First-principles data

NiAuIn4 in P4/mmm, no. 123 by SevenNet-0 (machine-learned potential) -> Voigt–Reuss–Hill shear modulus 15.18 GPa, Hill Young's modulus E_H 42.27 GPa, elastic constant C11 85.31 GPa, elastic constant C12 53.44 GPa, elastic constant C13 55.33 GPa, elastic constant C33 88.99 GPa
Hf2SSe2Te in P3m1 by r²SCAN+rVV10 (remark: doubtful: it includes the strain energy of another functional's geometry) -> ΔH_f -1.48 eV per atom
Ca2VO3 in Immm, no. 71, -1.6% [010] uniaxial strain by r²SCAN+D3(BJ) -> mean atomic volume 11.9 Å^3/atom
half-Heusler CuMgBi, at 3 GPa by HSE06 -> mean atomic volume 20.7 Å^3/atom
CdIn2S2Se2 in C2, no. 5 by PET-OMAD-S (machine-learned potential) -> bulk modulus B_0 28 GPa
SrHfV2O8 in C2/m, no. 12 by r²SCAN -> theoretical band gap 3.47 eV
KAgF2 in P63/mmc, no. 194, biaxial ε_∥ = +1.5%, (11-20) plane by PBEsol -> relative permittivity ε_r (electronic contribution, averaged over directions) 2.785, polarization-averaged long-wavelength refractive index 1.669
Li6PO5I in F-43m, no. 216 by PBEsol -> lowest optical-branch frequency at the BZ center (negative for an imaginary mode) 121.0 cm-1, relative permittivity ε_r (electronic contribution, averaged over directions) 3.169, polarization-averaged long-wavelength refractive index 1.780, birefringence n_∥ − n_⊥ relative to the optic axis 0.000
RbSbF6 in Fm-3m, no. 225 by HLE16 -> theoretical band gap 5.89 eV
Mg2AgSb in Fm-3m, no. 225 by sX-LDA -> theoretical band gap 0.00 eV
YAuZnIn in F-43m, no. 216 by r²SCAN+rVV10 -> theoretical band gap 0.00 eV
Zr2SnPtSe8 in P3m1 by rVV10 -> mean atomic volume 25.2 Å^3/atom
Al5Sb3Te3 in Pmm2, no. 25 by AM05 (remark: doubtful: it includes the strain energy of another functional's geometry) -> ΔH_f -0.20 eV per atom
V in Pm-3n, no. 223 by r²SCAN-L -> mean atomic volume 13.6 Å^3/atom; vs observed: V (Im-3m): volume = 13.94 Å³/atom (diffraction)
CsLaSe2 in R-3m, no. 166 by r²SCAN-L -> mean atomic volume 36.1 Å^3/atom
GaAlN2 in R3m by TM -> ΔH_f -0.98 eV per atom
MgBeGe2As4 in I-4, no. 82 by PBEsol (remark: doubtful) -> relative permittivity ε_r (electronic contribution, averaged over directions) 13.51, polarization-averaged long-wavelength refractive index 3.676
CaIrRh in Imma, no. 74, lattice fixed to that of SrIrRh by r²SCAN -> ⟨d_NN⟩ 2.834 Å, average distance from the Ca site to its 16 nearest neighbors 3.226 Å
NaN3 in I4/mcm by LDA -> average electron effective mass 0.93 m_e
AgMnSe2 in I-42d by r²SCAN (remark: not the ground state) -> DOS within ~0.2 eV of E_F 0.910 states/eV per atom, maximum local spin moment 4.078 Bohr magnetons
cubic BAs in F-43m, -1% uniaxial strain along [001] by PET-OMAD-S+D3(BJ) (machine-learned potential) -> mean atomic volume 13.2 Å^3/atom; vs observed: unstrained BAs (F-43m): volume = 13.63 Å³/atom (diffraction)
Zn7S3Te4 in Imm2, no. 44 by Stillinger-Weber (force field) -> Voigt–Reuss–Hill shear modulus 32.41 GPa, Hill Young's modulus E_H 86.42 GPa, polycrystalline Poisson's ratio ν (Hill average) 0.333, polycrystalline longitudinal sound velocity 5.032 km s⁻¹, aggregate shear-wave velocity V_S 2.516 km s⁻¹, Debye characteristic temperature from elastic data 288.7 K
Zr2NiZn in P4/mmm, no. 123 by r²SCAN (remark: without LO-TO splitting) -> highest optical phonon frequency at Γ 209 cm-1
YCoGa2 in Cmcm, no. 63 by HSE06 -> mean atomic volume 17.1 Å^3/atom
TaNbCr4C4N2 in Imm2 by r²SCAN+rVV10 (remark: doubtful: it includes the strain energy of another functional's geometry) -> enthalpy of mixing ΔH_mix from the Amm2 end members NbCr2C2N and TaCr2C2N 0.282 meV atom⁻¹
Y2SnAlC in P4/mmm, no. 123 by PBEsol -> DOS within ~0.2 eV of E_F 0.484 states/eV per atom, Voigt–Reuss–Hill shear modulus 52.75 GPa, Hill Young's modulus E_H 133.7 GPa, elastic constant C11 180.8 GPa, elastic constant C12 38.48 GPa, elastic constant C13 64.84 GPa
LaSbO4 in I41/a, no. 88 by r²SCAN+D3(BJ)-ATM -> average electron effective mass 0.49 m_e
Zr6BSi2 in P-62m, no. 189, lattice fixed to that of Ti6BSi2 by HSE06 -> DOS within ~0.2 eV of E_F 0.662 states/eV per atom
Mg2BeS3 in Cc, no. 9 by HSE06 -> theoretical E_g^dir 4.604 eV
YPd2Sn in Fm-3m, no. 225, at 2.5 GPa by HSE06 -> lowest optical-branch frequency at the BZ center (negative for an imaginary mode) 63.22 cm-1
CoNiCuAl2 in P3m1, no. 156, +1.5% shear, axes [0001] and [1-100] by r²SCAN (remark: without LO-TO splitting) -> highest optical phonon frequency at Γ 407 cm-1
Li2CrOCl5 in Cm, no. 8 by HSE06 -> lowest optical-branch frequency at the BZ center (negative for an imaginary mode) 40.28 cm-1